According to r²SCAN+SOC, holes in CdK2Sb2Sr (space group Pmc2_1) (remark: The undoped crystal's own electrons and holes change the coefficient by 10 μV/K or more up to 10¹⁸ per cm³ at 600 K and up to 10¹⁹ at 900 K, and the second set's often at heavier doping and lower temperature too. Those values hang on the gap, and on giving electrons and holes the same relaxation time. r2SCAN usually makes a gap too narrow. HSE06 gives these bands a gap of 0.73 eV) has a peak relaxation-time-normalized power factor at room temperature of 4.1 ×10¹⁰ W/(m K² s), a peak relaxation-time-normalized power factor at 600 K of 10 ×10¹⁰ W/(m K² s) and a peak relaxation-time-normalized power factor at 900 K of 16 ×10¹⁰ W/(m K² s).
According to r²SCAN, Ba3CaO6Pd (space group R-3c) has a volume of 16.1 A^3/atom.
At the HSE06+SOC level, Ba2MgP2 (space group Ibam) shows an equilibrium electron-hole pair density of the undoped crystal at 600 K of 1.4e+14 per cm³ and an equilibrium electron-hole pair density of the undoped crystal at 900 K of 2.2e+16 per cm³.
At the r²SCAN level, pyrochlore Dy2O7Sn2 (at 300 K) shows a 50% quantile of the κL-weighted phonon frequency distribution of 48 cm^-1 and a 90% quantile of the κL-weighted phonon frequency distribution of 209 cm^-1.
As measured, Si2V (P6222) has a bulk modulus of 167.2 GPa (single crystal, Hill average of measured single-crystal elastic constants). According to r²SCAN, Si2V (space group Fddd) has a dν/dP of the highest-wavenumber mode of 3.5 cm-1/GPa, a Grueneisen coefficient of the highest-lying vibrational mode of 1.33, a lowest mode gamma of vibrations at 50 cm-1 or higher of 0.86 and a modulus of volume elasticity of 180 GPa.
At the r²SCAN level, Ba3CaO9Ru2 (space group P-3m1) shows an rms vibrational amplitude of barium in the c direction at 298 K of 0.083 Å, a root-mean-square displacement of barium perpendicular to the c axis at 298 K of 0.080 Å, an rms vibrational amplitude of calcium in the c direction at 298 K of 0.064 Å, a root-mean-square displacement of calcium perpendicular to the c axis at 298 K of 0.065 Å, an rms vibrational amplitude of ruthenium in the c direction at 298 K of 0.054 Å and a root-mean-square displacement of ruthenium perpendicular to the c axis at 298 K of 0.054 Å.
At the r²SCAN+rVV10 level, HgZnTe2 (space group Pmn21) shows a mean phonon frequency ⟨ω⟩ for Hg atoms of 61 cm^-1, a mean phonon frequency ⟨ω⟩ for Zn atoms of 133 cm^-1 and a mean phonon frequency ⟨ω⟩ for Te atoms of 112 cm^-1.
According to r²SCAN+SOC, holes in AuInSnS3 (space group Cmcm) (remark: The undoped crystal's own electrons and holes change the coefficient by 10 μV/K or more up to 10¹⁸ per cm³ at 900 K, and the second set's often at heavier doping and lower temperature too. Those values hang on the gap, and on giving electrons and holes the same relaxation time. r2SCAN usually makes a gap too narrow. HSE06 gives these bands a gap of 1.26 eV) has a 600 K Seebeck coefficient when doped to 1e+18 carriers per cubic centimeter of 561 μV/K, a 600 K Seebeck coefficient when doped to 1e+19 carriers per cubic centimeter of 364 μV/K, a 600 K Seebeck coefficient when doped to 1e+20 carriers per cubic centimeter of 176 μV/K and a 600 K Seebeck coefficient when doped to 1e+21 carriers per cubic centimeter of 64 μV/K.
At the r²SCAN level, Mo3S4 (space group R-3) (at 300 K) shows a median mean free path of heat carriers of 47 nm, a median velocity of the phonons responsible for heat conduction of 2.6 km/s and a median heat-carrier lifetime of 16 ps.
At the r²SCAN+U and HSE06 level, O9Sr3V2Zr (space group C2) (remark: signs depend on the cell's orientation) shows a d34 of -12.3 pC/N and a d36 of -6.8 pC/N.
At the r²SCAN+SOC level, AuSe3SrY (space group P2_1/m) (remark: The undoped crystal's own electrons and holes change the coefficient by 10 μV/K or more up to 10¹⁹ per cm³ at 600 K and up to 10¹⁹ at 900 K, and the second set's often at heavier doping and lower temperature too. Those values, of which some even have their sign reversed, hang on the gap, and on giving electrons and holes the same relaxation time. r2SCAN usually makes a gap too narrow. HSE06 gives these bands a gap of 0.91 eV) shows an undoped electrical conductivity over relaxation time along the third principal axis at room temperature of 0.00015 ×10¹⁸ per Ω m s, an undoped electrical conductivity over relaxation time along the third principal axis at 600 K of 0.011 ×10¹⁸ per Ω m s and an undoped electrical conductivity over relaxation time along the third principal axis at 900 K of 0.047 ×10¹⁸ per Ω m s.
At the r²SCAN level, BaGaO7ScZn3 (space group P6_3mc) shows a shortest Ga–O distance of 1.85 Å, a shortest Zn–O distance of 1.92 Å, a shortest Sc–O distance of 2.07 Å and a shortest Ba–O distance of 2.98 Å.
According to r²SCAN, Na2TiOS2 (space group P21/c) has an rms atomic displacement of sodium per Cartesian direction at 298 K of 0.146 Å, an rms atomic displacement of titanium per Cartesian direction at 298 K of 0.099 Å, an rms atomic displacement of oxygen per Cartesian direction at 298 K of 0.125 Å and an rms atomic displacement of sulfur per Cartesian direction at 298 K of 0.121 Å.
At the r²SCAN level, CaO6Sr5 (space group C2/m) (at 300 K) shows a κ_lat (a axis) of 6.9 W m-1 K-1, a b-axis lattice thermal conductivity of 6.7 W m-1 K-1 and a κL along c of 6.6 W m-1 K-1.
At the r²SCAN level, RbY2CuS4 (space group Cmcm) (at 300 K) shows a 50% quantile of the κL-weighted phonon frequency distribution of 47 cm^-1 and a 90% quantile of the κL-weighted phonon frequency distribution of 107 cm^-1.
At the r²SCAN and r²SCAN+rVV10 level, Al2MgSe2Te2 (space group C2) (remark: signs depend on the cell's orientation) shows a Pockels tensor component r41 of -0.34 pm/V and a Pockels tensor component r63 of -0.26 pm/V.